Nd3Sb5O12 (I-43m): calculated and measured properties

Volume: calculated: r²SCAN 16.85 Å³/atom | lab: 16.80 Å³/atom (diffraction)